Computed values

crystal; symmetry; system; functional; result; experimental value
PbB4O7; Pmn21; -; r2SCAN+rVV10; "a 10.815 Å; lattice parameter b 4.445 Å; c 4.235 Å"; a = 10.86, b = 4.463, c = 4.251 Å (293 K, diffraction, on the paper's own axes)
GGG (gadolinium gallium garnet); -; geometry: r2SCAN; r2SCAN0; theoretical bandgap energy 6.31 eV; band gap = 5.7 eV (garnet, 298 K)